DFT results

Within DFT-r2SCAN, CCr2V in Cmcm, #63 is found to have a shear modulus of 158 GPa, a Young's modulus of 403 GPa, a Poisson ratio of 0.28, a density of 7.03 g/cm³, a hydrostatic bulk modulus of 301 GPa and a universal anisotropy index of 0.19.

Within DFT-r2SCAN, AuCa6In5 in Cmmm, #65 is found to have a shear modulus of 20.1 GPa, a Young's modulus of 51.7 GPa, a Poisson ratio of 0.29, a density of 5.10 g/cm³, a hydrostatic bulk modulus of 40.1 GPa and a universal anisotropy index of 3.1.

Within DFT-r2SCAN, B3Cu3Pt4 in I-43d, #220 is found to have a shear modulus of 44.1 GPa, a Young's modulus of 124 GPa, a Poisson ratio of 0.41, a density of 14.2 g/cm³, a hydrostatic bulk modulus of 223 GPa and a universal anisotropy index of 1.2.

Cu2GeSTe3Zn in Cm, #8 was studied in r²SCAN+rVV10, where its shear modulus equals 28.4 GPa, its Young's modulus equals 74.1 GPa, its Poisson ratio equals 0.30, its density equals 5.78 g/cm³, its hydrostatic bulk modulus equals 62.7 GPa and its universal anisotropy index equals 0.78.

Within DFT-r2SCAN, Ca3Ir2La in C2/m, #12 is found to have a shear modulus of 20.2 GPa, a Young's modulus of 53.3 GPa, a Poisson ratio of 0.32, a density of 6.74 g/cm³, a hydrostatic bulk modulus of 46.5 GPa and a universal anisotropy index of 0.64.

MnFe3Sb2(PO4)6 in P1 was studied in r²SCAN+U, where its shear modulus equals 31.2 GPa, its Young's modulus equals 78.0 GPa, its Poisson ratio equals 0.25, its density equals 3.64 g/cm³, its hydrostatic bulk modulus equals 48.8 GPa and its universal anisotropy index equals 1.2.

Sc4SiTe3 in I4/mmm, #139 was studied in DFT-r2SCAN, where its shear modulus equals 41.2 GPa, its Young's modulus equals 103 GPa, its Poisson ratio equals 0.25, its density equals 5.02 g/cm³, its hydrostatic bulk modulus equals 67.0 GPa and its universal anisotropy index equals 0.77.

Within DFT-r2SCAN, Ge13Nd3Os4 in Pm-3n, #223 is found to have a shear modulus of 68.4 GPa, a Young's modulus of 173 GPa, a Poisson ratio of 0.27, a density of 9.35 g/cm³, a hydrostatic bulk modulus of 124 GPa and a universal anisotropy index of 0.00.

Within DFT-r2SCAN, CCo3GeSc in P6/mmm, #191 is found to have a shear modulus of 108 GPa, a Young's modulus of 276 GPa, a Poisson ratio of 0.28, a density of 7.39 g/cm³, a hydrostatic bulk modulus of 210 GPa and a universal anisotropy index of 0.44.

Ca4CuIn12 in Im-3m, #229 was studied in DFT-r2SCAN, where its shear modulus equals 23.0 GPa, its Young's modulus equals 59.2 GPa, its Poisson ratio equals 0.29, its density equals 6.26 g/cm³, its hydrostatic bulk modulus equals 46.7 GPa and its universal anisotropy index equals 0.01.

Within r²SCAN+U, Mn7O12Sr in Im-3, #204 is found to have a shear modulus of 81.9 GPa, a Young's modulus of 216 GPa, a Poisson ratio of 0.32, a density of 5.39 g/cm³, a hydrostatic bulk modulus of 197 GPa and a universal anisotropy index of 0.01.

Within DFT-r2SCAN, Ag3Ge5P6 in I-43m, #217 is found to have a shear modulus of 40.7 GPa, a Young's modulus of 103 GPa, a Poisson ratio of 0.27, a density of 5.21 g/cm³, a hydrostatic bulk modulus of 73.4 GPa and a universal anisotropy index of 0.54.

Co2CrTi in P4/mmm, #123 was studied in DFT-r2SCAN, where its shear modulus equals 106 GPa, its Young's modulus equals 266 GPa, its Poisson ratio equals 0.26, its density equals 7.28 g/cm³, its hydrostatic bulk modulus equals 182 GPa and its universal anisotropy index equals 0.23.

Within r²SCAN+rVV10, Au2Bi2In2Pt in C2/m, #12 is found to have a shear modulus of 24.6 GPa, a Young's modulus of 67.5 GPa, a Poisson ratio of 0.37, a density of 12.2 g/cm³, a hydrostatic bulk modulus of 87.0 GPa and a universal anisotropy index of 2.0.

Within DFT-r2SCAN, AuLaPdRh in Pmmm, #47 is found to have a shear modulus of 44.4 GPa, a Young's modulus of 119 GPa, a Poisson ratio of 0.34, a density of 12 g/cm³, a hydrostatic bulk modulus of 125 GPa and a universal anisotropy index of 0.15.

AuHf2 in I4/mmm, #139 was studied in DFT-r2SCAN, where its shear modulus equals 65.4 GPa, its Young's modulus equals 170 GPa, its Poisson ratio equals 0.30, its density equals 15.1 g/cm³, its hydrostatic bulk modulus equals 144 GPa and its universal anisotropy index equals 0.65.

CFe2Ge2LaSc in Cm, #8 was studied in DFT-r2SCAN, where its shear modulus equals 49.9 GPa, its Young's modulus equals 128 GPa, its Poisson ratio equals 0.28, its density equals 6.35 g/cm³, its hydrostatic bulk modulus equals 94.8 GPa and its universal anisotropy index equals 1.0.

Within r²SCAN+rVV10, Ba2CuGe in R3m, #160 is found to have a shear modulus of 7.0 GPa, a Young's modulus of 18.2 GPa, a Poisson ratio of 0.31, a density of 4.55 g/cm³, a hydrostatic bulk modulus of 15.4 GPa and a universal anisotropy index of 13.

Within DFT-r2SCAN, AgLa2Sn in P2_1/m, #11 is found to have a shear modulus of 24.6 GPa, a Young's modulus of 63.9 GPa, a Poisson ratio of 0.30, a density of 6.77 g/cm³, a hydrostatic bulk modulus of 52.8 GPa and a universal anisotropy index of 0.48.

VSi2 in Fddd was studied in DFT-r2SCAN, where its shear modulus equals 146 GPa, its Young's modulus equals 346 GPa, its Poisson ratio equals 0.19, its density equals 4.74 g/cm³, its hydrostatic bulk modulus equals 181 GPa and its universal anisotropy index equals 0.19. Measurements on VSi2 (P6222) find a shear modulus of 147.9 GPa (single crystal, Hill average of measured single-crystal elastic constants), a Young's modulus of 342.6 GPa (single crystal, Hill average of measured single-crystal elastic constants), a Poisson's ratio of 0.158 (single crystal, Hill average of measured single-crystal elastic constants), a density of 4.6 g/cm³ (300 K) and a bulk modulus of 167.2 GPa (single crystal, Hill average of measured single-crystal elastic constants).

IrMnRhW in Pmmm, #47 was studied in DFT-r2SCAN, where its shear modulus equals 136 GPa, its Young's modulus equals 343 GPa, its Poisson ratio equals 0.26, its density equals 15.8 g/cm³, its hydrostatic bulk modulus equals 234 GPa and its universal anisotropy index equals 0.68.

PdY3Zn3 in Imm2, #44 was studied in DFT-r2SCAN, where its shear modulus equals 23.7 GPa, its Young's modulus equals 64.0 GPa, its Poisson ratio equals 0.35, its density equals 6.12 g/cm³, its hydrostatic bulk modulus equals 68.0 GPa and its universal anisotropy index equals 0.81.

Within DFT-r2SCAN, Zr2BS in R-3m is found to have a shear modulus of 102 GPa, a Young's modulus of 248 GPa, a Poisson ratio of 0.21, a density of 5.68 g/cm³, a hydrostatic bulk modulus of 144 GPa and a universal anisotropy index of 0.31.

AlCuSeTe in I2_12_12_1, #24 was studied in DFT-r2SCAN, where its shear modulus equals 28.7 GPa, its Young's modulus equals 74.7 GPa, its Poisson ratio equals 0.30, its density equals 5.05 g/cm³, its hydrostatic bulk modulus equals 62.1 GPa and its universal anisotropy index equals 0.73.